Calculated properties

- AgBa2CaSr (space group P4/mmm): r²SCAN volume 51.7 Å³/atom
- L12 MnPt3 (space group Pm-3m), under biaxial strain of +2% in the (111) plane: PBEsol volume 14.9 Å³/atom; vs expt.: unstrained MnPt3 (Pm-3m): volume 14.83 Å³/atom (diffraction)
- Au2SiSe3 (space group Cmc21): r²SCAN volume 26.9 Å³/atom
- ordered Mg0.25Zn0.75Se (space group P-43m): MACE-MPA-0+D3(BJ) (machine-learned potential) volume 23.6 Å³/atom
- CuPt-ordered Ga2AsSb (space group R3m): LDA volume 25.0 Å³/atom
- Au2BeGeO4 (space group I-4): PBEsol volume 11.9 Å³/atom
- LaPSeSr (space group R3m): PET-MAD-S 1.6 (machine-learned potential) volume 29.4 Å³/atom
- AlFe4Si2V (space group R-3m): r²SCAN volume 10.7 Å³/atom
- ordered In0.25Ga0.25Al0.5N (space group C2/m), under an applied pressure of 5 GPa: AM05 volume 9.5 Å³/atom
- InAl2BN4 (space group P-42m), +3.6% uniaxial strain along [001]: r²SCAN volume 10.4 Å³/atom
- BHfInTi2 (space group P4/mmm): r²SCAN volume 17.2 Å³/atom
- Ti3S2Se4 (space group P3m1), +1% biaxial strain in the (0001) plane: rVV10 volume 21.8 Å³/atom
- Al5O3Sb3 (space group Pmm2): SOGGA volume 22.3 Å³/atom
- GeInTe2 (space group R-3m), +0.5% [1-100] uniaxial strain: PBEsol volume 27.4 Å³/atom
- STi2 (space group P-3m1): r²SCAN volume 16.2 Å³/atom; vs expt.: STi2 (Pnnm): volume 14.72 Å³/atom (diffraction)
- AlBO4Zn (space group I-4), under biaxial strain of -0.8% in the (001) plane: LDA volume 9.8 Å³/atom